DFT results

NbRuGe (space group P-6m2) by HSE -> density of states within about 0.2 eV of the Fermi level 0.366 states/eV per atom, mean Fermi velocity 7.428 10⁵ m/s
TaV2Ge6 (space group C222) by MACE-MPA-0 (machine-learned potential) -> lowest optical phonon at the zone centre (negative if imaginary) 102.7 cm⁻¹
Ti2Ni2Al (space group P4/mbm), (100) surface, 13.4 Å film by r²SCAN -> mean distance to the nearest neighbour 2.468 Å, distance between the film's outermost nuclei 12.07 Å, shortest distance between two atoms 2.375 Å
GaAl5 (space group P-6m2), point defect In_Ga, on 1 of 4 sublattice sites by GGA-PBEsol -> substitution energy 0.5 eV
Ag2HgSnS3Te (space group Cm) by HSE -> formation energy -0.3 eV/atom
MnAl (manganese aluminum) (space group Pm-3m), point defect Cr_Al, on 1 of 16 sublattice sites by PBEsol+DMFT -> largest lasting moment of a d shell in the paramagnet 2.518 μB, largest instantaneous moment of a d shell 3.081 μB
Ba4CaAg(110) slab (space group P4/mmm), 8.7-Å-thick slab by HSE -> work function 2.3 eV
In5As2Sb3 (space group C2/m) by OFR2 -> density of states within about 0.4 eV of the Fermi level 0.490 states/eV per atom
ε-InSe (space group P-6m2), Au substituting for Se (site 1 of 2), 1 in 16 by DD-RSH-CAM (remark: doubtful) -> calculated widest gap near the Fermi level 0.849 eV, net spin moment of the cell 0.500 μB, largest spin moment on one atom 0.047 μB; vs experiment: undoped InSe (P-6m2): band gap 1.31 eV (4 K, near-band-edge photoluminescence peak)
Ta4V3Rh (space group P4/mmm), point defect Fe_V (site 3 of 3), on 1 of 12 sublattice sites by GGA-PBEsol -> density of states within about 0.4 eV of the Fermi level 0.997 states/eV per atom
B4PAs2Sb (space group Pmm2), neutral point defect P_i, simulation box of 64 atoms by HSEsol -> calculated widest gap near the Fermi level 0.817 eV, calculated gap between filled and empty levels 0.262 eV, net spin moment of the cell 1 μB, largest spin moment on one atom 0.102 μB
Al2PSb(110) slab (space group I-42d), 10.3-Å-thick slab by HSE -> ionization energy 5.7 eV
RaThN2 (space group P6_3/mmc), neutral point defect V_Ra, pure-element reservoirs, 32-atom supercell by mBEEF (remark: doubtful: it includes the strain energy of another functional's geometry) -> formation energy 2.9 eV
Fe3Co2Pd (space group P4/mmm), (110) surface, 3.8 Å film by GGA-PBEsol -> surface energy 2.4 J/m2
NbVGe2Sb2 (space group P4mm), neutral vanadium-on-niobium antisite defect, pure-element reservoirs, 24-atom supercell by rev-vdW-DF2 (remark: doubtful: it includes the strain energy of another functional's geometry) -> formation energy 0.5 eV
scrutinyite-type tin dioxide(110) slab, 11.0-Å-thick slab by r²SCAN -> electron affinity 5.7 eV; vs experiment: SnO2 (P42/mnm): electron affinity 4.8 eV
Ca2Pt2GaSn3 (space group Cm) by GGA-PBEsol -> bulk modulus 74 GPa
NbRu3Al2 (space group P4/mmm) by r²SCAN -> lattice constant a 3.074 Å, lattice constant c 9.017 Å
YPtP (space group P-6m2) by r²SCAN -> density of states within about 0.2 eV of the Fermi level 0.360 states/eV per atom, mean Fermi velocity 5.590 10⁵ m/s
In2GaP3 (space group R3), point defect Si_In (site 2 of 2), on 1 of 16 sublattice sites by HSE -> calculated widest gap near the Fermi level 1.577 eV, calculated gap between filled and empty levels 0.000 eV
Au6Cu3Ga2 (space group P-1) by GGA-PBEsol -> formation energy -0.1 eV/atom
Yb4Bi3 (space group I-43d), neutral point defect V_Yb, 28-atom simulation cell, Yb-rich chemical potentials by r²SCAN (remark: doubtful) -> formation energy 2.5 eV
Mg2HgZnTe4(11-20) slab (space group P3m1), 4.5-Å-thick slab by r²SCAN -> mean distance to the nearest neighbour 2.676 Å, distance between the film's outermost nuclei 2.950 Å, shortest distance between two atoms 2.573 Å
Rb3NaW2O8 (space group P-3m1), point defect Ta_W, on 1 of 6 sublattice sites by r2SCAN+rVV10 -> net spin moment of the cell 1 μB, largest spin moment on one atom 0.386 μB